DFT results

formula & symmetry & case & method & remark & result & experiment \\
\hline
PdSi$_{2}$ & C2/m, #12 & - & PET-MAD-S 1.6 (machine-learned potential) & - & volume 15.7 Å³ per atom & - \\
Bi$_{2}$S$_{2}$Te & I4/mmm, #139 & - & DFT-PBEsol & - & density of states within about 0.2 eV of the Fermi level 0.317 states/eV per atom & - \\
NbW3Ni4Ge4 & Pm & -0.75% biaxial strain in the (001) plane & SevenNet-l3i5 (machine-learned potential) & - & volume 13.8 Å³ per atom & - \\
Sn$_{4}$NiCuZrHf & Pmm2, #25 & on the lattice of HfZrCuAgSn4 & DFT-PBEsol & - & density of states within about 0.2 eV of the Fermi level 0.617 states/eV per atom & - \\
Ni$_{2}$PdPt$_{2}$Fe$_{5}$ & P4/mmm, #123 & +2.4% biaxial strain in the (100) plane, other dimensions held & DFT-r2SCAN & - & density of states within about 0.2 eV of the Fermi level 0.654 states/eV per atom; spin polarisation near the Fermi level -56.53 %; largest spin moment on one atom 3.174 μB & - \\
CaRb$_{2}$H$_{4}$ & I4/mmm, #139 & - & DFT-r2SCAN & - & formation energy -0.43 eV per atom & - \\
ordered Hg$_{0.2}$Mg$_{0.8}$S & I-4, #82 & +4.5% uniaxial strain along [110] & DFT-PBEsol & - & hole mass (harmonic mean over directions) 0.628 m_e; energy relative to the unstrained cell 5.706 meV/atom; uniaxial stress, positive in tension 1.848 GPa & - \\
NiCoIr$_{5}$Fe$_{3}$ & Pm, #6 & - & PET-OMat-S (machine-learned potential) & without LO-TO splitting & highest zone-center phonon 236 cm⁻¹ & - \\
Al$_{6}$Si$_{5}$ & R-3c, #167 & -1% uniaxial strain along [0001] & QSGW & - & calculated band gap 1.10 eV & - \\
Ag$_{3}$K$_{2}$CsC$_{6}$ & C2/m, #12 & - & DFT-PBEsol & - & formation energy 0.44 eV per atom & - \\
C$_{5}$N$_{4}$ & R3c, #161 & at 2 GPa & DD-r²SCANH & - & calculated band gap 9.22 eV & - \\
Zr5Cr & Cmmm & - & DFT-r2SCAN & doubtful: the cells may be in different spin or electronic states, so their differences needn't come from the stated change & volume 21.9 Å³ per atom & - \\
HfSiO$_{4}$ & F-43m, #216 & - & GW (G0W0@HSE06) & - & calculated band gap 7.61 eV & HfSiO4 (amorphous): band gap = 6.0 eV \\
Pd2AuAl & P4/mmm & - & DFT-PBEsol & - & elastic Debye temperature 284.1 K & - \\
ScB2C & Pmma & - & PBEsol+U & - & calculated band gap 0.00 eV & - \\
ordered Ba$_{0.25}$Ca$_{0.75}$S & Cmmm, #65 & - & DFT-HSE06 & - & elastic Debye temperature 376.5 K & - \\
Nb$_{3}$BaO$_{8}$ & C2/m, #12 & - & BEEF-vdW & - & formation energy -2.78 eV per atom & - \\
HfTi$_{2}$CrC$_{2}$N$_{2}$ & Cm, #8 & Cm order with 42% unlike pairs & PBEsol+DMFT & - & largest lasting moment of a d shell in the paramagnet 2.377 μB; largest instantaneous moment of a d shell 2.765 μB & - \\
ordered Zr$_{0.75}$Ti$_{0.25}$O$_{2}$ & Cmmm, #65 & - & WC & doubtful: it includes the strain energy of another functional's geometry & formation energy -3.37 eV per atom & - \\
C$_{4}$H$_{6}$N$_{6}$S$_{3}$ & C2/c, #15 & - & rVV10 & - & volume 11.7 Å³ per atom & - \\
Pt3Te2 & R32 & -0.75% biaxial strain in the (11-20) plane & DFT-r2SCAN & - & calculated band gap 0.00 eV & - \\
Ti$_{3}$Y$_{5}$N$_{8}$ & R-3m, #166 & - & r²SCAN+SOC & - & calculated band gap 0.00 eV & - \\
AuPb$_{2}$O$_{2}$I & R-3m, #166 & - & DFT-r2SCAN & - & electron effective mass 0.47 electron masses & - \\
Pt$_{3}$SSe$_{5}$ & P31m, #157 & - & r²SCAN+D3(BJ) & - & volume 20.6 Å³ per atom & - \\
Ag$_{5}$TaMg$_{4}$ & P4/mmm, #123 & - & DFT-PBEsol & - & reflectance at 589 nm 70.46 %; refractive index at 589 nm 2.083; extinction coefficient at 589 nm 4.324; extinction coefficient at 193 nm 1.434 & - \\
C4H10N2O4 & P212121 & -1.5% biaxial strain in the (001) plane & DD-RSH-CAM & - & calculated smallest direct gap 9.766 eV & unstrained C4H10N2O4 (P212121): optical gap = 5.1 eV (single crystal, UV-vis absorbance and diffuse reflectance edge) \\
CdTe & P6$_{3}$/mmc, #194 & at 4 GPa & DFT-PBEsol & - & reflectance at 589 nm 32.28 %; refractive index at 589 nm 3.546; extinction coefficient at 589 nm 0.528; refractive index at 193 nm 1.416; extinction coefficient at 193 nm 2.122 & CdTe (F-43m) at ambient pressure: refractive index = 2.67 (infrared) \\
In4Al3NSb6 & R3m & - & MGGAC & - & density of states within about 0.4 eV of the Fermi level 0.088 states/eV per atom & - \\
Al4NBi3 & Amm2 & at 4 GPa & DFT-r2SCAN & - & volume 20.8 Å³ per atom & - \\
AgScSe2 & P3m1 & - & DFT-r2SCAN & - & formation energy -1.27 eV per atom & - \\
Mo$_{2}$U & Cmcm, #63 & - & DFT-PBEsol & - & formation energy 0.32 eV per atom & - \\
Ca2BiI & P4/mmm & - & DFT-PBEsol & - & lattice constant a 4.573 Å; lattice constant c 6.290 Å; density 5.252 g/cm³; mean distance to the nearest neighbour 3.145 Å & - \\